First-principles data

With DFT (PBE), we obtain for AsGa6P2Sb3 (No. 157) a ρ_calc of 4.944 g/cc, a mean nearest-neighbour distance of 2.486 angstrom, a unit cell dimension a of 7.207 angstrom, a c lattice constant of 6.875 angstrom, a mean As–neighbor distance (4 nearest neighbors) of 2.558 angstrom and a mean P–neighbor distance (4 nearest neighbors) of 2.458 angstrom.

Calculations on a sheet of BC31 with WC (remark: doubtful) yield a largest local magnetic moment (spin contribution) of 0.048 μ_B.

Calculations on ordered Al0.5Ga0.5As (No. 156) with DFT (PBE) yield an atomic volume of 23.6 Å3/atom.

Calculations on the Pb3SSeTe (11-20) surface (No. 156) (8.9 Å thick film) with HSE06@PBE yield a calculated bandgap energy of 1.73 eV.

With DFT (r2SCAN), we obtain for the (111) surface of lead fluoride (PbF2) (No. 225) (17.0 Å thick film) an ionisation energy of 6.76 eV.

With DFT-LDA, we obtain for substitutional Cd on the Ga site (site 1 of 2) in indium gallium nitride (In2GaN3) (No. 156) (1 in every 6 substituted) a calculated HOMO-LUMO energy gap ΔEHL of 0.000 eV.

With DFT (r2SCAN), we obtain for zinc gallium telluride (ZnGa2Te4) (No. 5) an atomic volume of 30.8 Å3/atom.

With rSCAN, we obtain for a sheet of hexagonal GaTe (3 monolayers) an electron affinity χ of 4.20 eV.

With SevenNet-0 (machine-learned potential), we obtain for ordered AlSb0.25As0.75 (No. 215) a bulk modulus of 61 GPa.

Calculations on a sheet of α-SnSe (Pnma) (3 layers) with HSE06@PBE yield an electron affinity χ of 3.44 eV. As measured, SnSe (orthorhombic (GeS-type, Pnma)) has an electron affinity of 4.03 eV ((100) face, photoemission plus optical absorption).

Calculations on the ordered Ta0.5Nb0.5As0.5P0.5 (100) surface (No. 44) (5.0 Å thick film) with DFT (PBE) yield a vacuum work function of 4.64 eV.

Calculations on NP3W2 (No. 8) with DFT (PBEsol) yield a bulk modulus of 196 GPa.

Calculations on In5GaP3Sb3 (Pm) with PET-MAD-S 1.6 (machine-learned potential) yield a bulk modulus of 53 GPa.

With DFT (PBEsol), we obtain for the (001) surface of zirconium silver germanide (ZrAgGe) (No. 139) (21.5 Å thick film) a density of states within about 0.2 eV of the Fermi energy of 0.411 states/eV per atom.

Calculations on LiGe (I41/amd) with DFT-LDA yield a density of states within about 0.4 eV of the Fermi energy of 0.224 states/eV per atom.

With DFT (r2SCAN), we obtain for the (100) surface of titanium tungsten oxide (TiWO5) (No. 31) (3.8 Å thick film) a mean nearest-neighbour distance of 1.771 angstrom, a vertical distance between the film's topmost and bottommost nuclei of 3.047 angstrom and a minimum distance between any two atoms of 1.715 angstrom.

With DFT-LDA, we obtain for a sheet of AsO4P (No. 62) (1-layer slab) a cleavage energy of 0.89 J/m^2.

With PBE+D3, we obtain for Ge substituting for As in InAlAsSb (R3m) (1 in 7) a density of states within about 0.4 eV of the Fermi energy of 0.135 states/eV per atom.

Calculations on substitutional Pb on the In site in indium aluminum carbide (InAl3C3) (No. 187) (1 in every 4 substituted) with DFT-LDA yield a substitutional energy of 0.57 eV.

Calculations on a sheet of ordered BiSbSe1.5Te1.5 (No. 6) (2 monolayers) with PBE+D4 yield a calculated direct band gap of 0.411 eV.

Calculations on Be6SeTe5 (No. 8) with DFT-LDA yield a ρ_calc of 5.151 g/cc, a mean nearest-neighbour distance of 2.325 angstrom, a unit cell dimension a of 6.726 angstrom, a cell length b of 11.65 angstrom, a c lattice constant of 6.725 angstrom and a lattice angle β of the conventional cell of 109.4 deg.

Calculations on CN3Zr4 (No. 123) (at a (001) biaxial strain of +2.4%) with DFT (r2SCAN) yield a density of states within about 0.4 eV of the Fermi energy of 0.309 states/eV per atom.

With DFT (r2SCAN), we obtain for a neutral missing As atom (site 2 of 2) in ordered GaP0.25As0.75 (No. 121) (32-atom simulation cell) a calculated largest gap near EF of 0.686 eV and a calculated HOMO-LUMO energy gap ΔEHL of 0.000 eV. Experimentally, GaP0.25As0.75 (alloy, F-43m) has a band gap of 1.72 eV (film, photoluminescence).

Calculations on AlBN2 (No. 26) with PBE+D3(BJ) (remark: doubtful: it includes the strain energy of another functional's geometry) yield a formation energy of -1.15 eV/atom.